First-principles data

compound & space group & case & method & theoretical band-gap energy [eV] & experimental value \\
\hline
WPtS2Se2 & Imm2 & - & HSE06 hybrid DFT & 0.00 & - \\
In2Ga2As3P & P3m1 & +3% biaxial strain in the (10-10) plane, other dimensions held & revPBE & 0.00 & - \\
WTiO4 & Cmmm & +4.5% shear strain between [010] and [100] & rVV10 & 0.00 & - \\
monoclinic Sn4Au2NiCo & P2/m, no. 10 & +3% biaxial (100) strain at constant perpendicular cell length & DFT-LDA & 0.00 & - \\
wurtzite gallium nitride & P63mc, no. 186 & ε_biax = -1.5% in the (11-20) plane & DFT (PBEsol) & 1.99 & unstrained GaN (P63mc): band gap = 3.39 eV (300 K) \\
YNbO4 & P21/c & - & PBE0@PBE & 4.79 & YNbO4 (monoclinic fergusonite, C2/c): band gap = 4.55 eV (powder, UV-vis diffuse reflectance) \\
CoTe & P63/mmc & - & WC & 0.00 & - \\
rock-salt magnesium sulfide & Fm-3m, no. 225 & ε_biax = +3% in the (001) plane & HSE06@PBE & 3.54 & - \\